Calculated properties

compound; symmetry; case; observed; theory; remark; calculated band gap [eV]
calcium-ferrite-type CaGa2O4; Pnma; -; -; GW (G0W0 from r2SCAN); -; 5.7
RuOs3Ge4; R3; -; -; r2SCAN+rVV10; -; 0.3
BaNiF6; R-3m; -; -; r2SCAN+rVV10; -; 2.1
K2Cd2W2Te4Br3Cl3; P-1, No. 2; -; -; HSE06 hybrid DFT; -; 0.0
YTe2; C2/m, No. 12; -; -; HSE06 hybrid DFT; -; 0.8
NaAlSn3; Pnma, No. 62; -; -; HSE06+D3; -; 0.2
BeP2; I4_1/a, No. 88; -; -; HSE06 hybrid DFT; -; 1.6
Sr2La3Nb3O14; C2, No. 5; -; -; r2SCAN meta-GGA; -; 3.6
GeS; Cmc2_1, No. 36; -; GeS (Pnma): band gap = 1.77 eV (298 K); DD-RSH-CAM with spin-orbit coupling; -; 1.5
TiNb2O6; P4_2/mnm, No. 136; -; -; HSE06 hybrid DFT; -; 0.6
CaGdTiNbO7; Imma; -; -; HSE06 hybrid DFT; -; 4.3
hexagonal GaS; -; start: r²SCAN; band gap = 2.5 eV; GW (G0W0 from r2SCAN); -; 3.0
beta-BeO; -; -; BeO (wurtzite, P63mc): band gap = 10.5 eV (approximate value); an optimally tuned hybrid; -; 11.0
Al4Rh2O9; P6_322, No. 182; -; -; HSE06 hybrid DFT; -; 4.2
zinc-blende BAs; -; -; band gap = 1.82 eV (cubic (zinc blende), single crystal, 300 K, UV-visible absorption); DD-RSH-CAM with spin-orbit coupling; -; 1.7
Ga2Se5; P2_12_12, No. 18; -; -; HSE06 hybrid DFT; -; 1.9
Be15FeO16; Cm, No. 8; -; -; r2SCAN+U; -; 3.1
InGaAl2Sb4; I-4, No. 82; -; -; HSE06 hybrid DFT; -; 1.3
Pt2Be2In; I4/mmm, No. 139; -; -; r2SCAN meta-GGA; -; 0.0
SiTe2; P2_1/c, No. 14; -; -; HSE06 hybrid DFT; -; 1.6
RbBa2SiO4F; I4/mcm, No. 140; -; -; HSEsol; -; 6.2
CsCuZnTiS4; Pc, No. 7; -; -; HSEsol; -; 3.0
LuReN2; I-42d, No. 122; -; -; HSE06 hybrid DFT; -; 0.0
Pb2ZrO4; Ccce; -; -; HSE06 hybrid DFT; -; 3.4
CrH2; R-3m; -; -; HSE06+D3; -; 0.0
SrCaMn2Bi2H2; Pmma, No. 51; -; -; HSE06 hybrid DFT; -; 0.8
Zr2Te; Pnma, No. 62; -; -; r2SCAN meta-GGA; -; 0.0
AuSbTe; C2/c, No. 15; -; -; r2SCAN+rVV10; -; 0.2
Nd7Th; Fm-3m, No. 225; -; -; r2SCAN+rVV10; 4f levels left out; 0.0
Zn4H2SCl4; P6_3mc, No. 186; -; -; HSE06 hybrid DFT; -; 4.9
PbSn5O12; Cmmm, No. 65; -; -; an optimally tuned hybrid with spin-orbit coupling; -; 2.9
K2CuVSe2S2; P-1, No. 2; -; -; HSE06 hybrid DFT; -; 2.1